crystal & space group & system & theory & remark & result & measured \\
\hline
WNiPt3 & Cm & - & SCAN & doubtful: it includes the strain energy of another functional's geometry & energy of mixing from WNi4 and WPt4 in the I4/m structure -64.75 meV/atom & - \\
YGe3 & Cmcm & +2.4% biaxial strain in the (010) plane & r²SCAN & without LO-TO splitting & highest zone-center phonon frequency 256 cm-1 & - \\
CaCuAgSi2 & I-4m2 & - & HSE & doubtful: it includes the strain energy of another functional's geometry & formation energy -0.3 eV/atom & - \\
cadmium monoxide & R3m & ε_[0001] = -1%, uniaxial & PET-OMat-S+D3(BJ) (machine-learned potential) & - & lowest optical phonon at the zone centre (negative if imaginary) 46.26 cm⁻¹ & - \\
rock salt strontium monoxide & Fm$\bar{3}$m & ε_[001] = +2.25%, uniaxial & r²SCAN & - & lowest optical phonon at the zone centre (negative if imaginary) 163.8 cm⁻¹ & - \\
WC-type ZrSe & - & - & DFT-LDA & - & volume 19 Å³/atom & - \\
titanium palladium silicide Ti$_{2}$PdSi$_{2}$ & Immm & - & r²SCAN+SOC & - & volume 15 Å³/atom & - \\
IrAu3 & Pm-3m & - & GGA-PBEsol & - & Drude plasma energy (mean over directions) 5.232 eV; resistivity times mean free path, ρλ (mean over directions) 9.118 10⁻¹⁶ Ω m²; Poisson's ratio (Hill average) 0.437; longitudinal speed of sound in a polycrystal 3.557 km/s; transverse speed of sound in a polycrystal 1.187 km/s; elastic Debye temperature 158.9 K & - \\
Sn2Sb2Te3Se2 & Cm & - & BEEF-vdW & - & formation energy -0.2 eV/atom & - \\
intermetallic NbV$_{3}$Ni$_{8}$ & Immm & biaxial ε$_{∥}$ = +0.5%, (001) plane & r²SCAN & without LO-TO splitting & highest zone-center phonon frequency 287 cm-1 & - \\
vanadium(IV) oxide(R) & - & ε_[110] = -1%, uniaxial & PET-OMat-S (machine-learned potential) & doubtful: it relaxed to a cell whose proportions differ from the given one's by over 8% & lowest optical phonon at the zone centre (negative if imaginary) 171.6 cm⁻¹ & - \\
Cd3In2GaP3Se3 & Cm & - & HISS+SOC & - & calculated band gap 1.8 eV & - \\
yttrium scandium indium nitride YSc$_{3}$In$_{2}$N$_{6}$ & P3m1 & - & rev-vdW-DF2 & - & volume 12 Å³/atom & - \\
r-BN & R3m & +1.5% biaxial strain in the (0001) plane & HSE & - & calculated smallest direct gap 6.004 eV & BN (hexagonal layered, P63/mmc): smallest direct gap 6.36 eV (film, 300 K, photocurrent excitation spectroscopy) \\
sodium terbium oxide NaTbO$_{2}$ & I4$_{1}$/amd & (001) in-plane biaxial strain of +1%, no out-of-plane cell relaxation & HISS & - & largest spin moment on one atom 5.909 μB; energy relative to the unstrained cell 2.786 meV/atom; mean in-plane stress, positive in tension 3.137 GPa & - \\
intermetallic ScZr$_{4}$Zn & Cmmm & - & HSE12s & - & calculated band gap 0.0 eV & - \\
SrCa5Se6 & C2/m & - & r²SCAN & - & hole mass (harmonic mean over directions) 0.436 m_e & - \\
InGaAsSb & R3m & - & r²SCAN & - & lattice constant a 4.327 Å; lattice constant c 21.41 Å; density 5.471 g/cm³; mean distance to the nearest neighbour 2.620 Å & - \\
Al$_{2}$TeSe & P$\bar{6}$m2 & - & r²SCAN+D3(BJ) & - & calculated band gap 1.2 eV & - \\
HgCd3O4 & Pmmm & +1.5% uniaxial strain along [010] & r²SCAN & - & lowest optical phonon at the zone centre (negative if imaginary) 73.73 cm⁻¹ & - \\
intermetallic NbAl$_{2}$ & P2/m & - & HSE03 & - & density of states within about 0.2 eV of the Fermi level 0.452 states/eV per atom & - \\
zirconium silicide Zr$_{5}$Si & R32 & - & OFR2 & - & calculated band gap 0.0 eV & - \\
rubidium thorium gold telluride Rb$_{2}$ThAu$_{2}$Te$_{4}$ & C2/m & - & GGA-PBEsol & - & volume 34 Å³/atom & - \\
intermetallic HfZnIn$_{2}$ & C2/m & - & SOGGA & - & volume 19 Å³/atom & - \\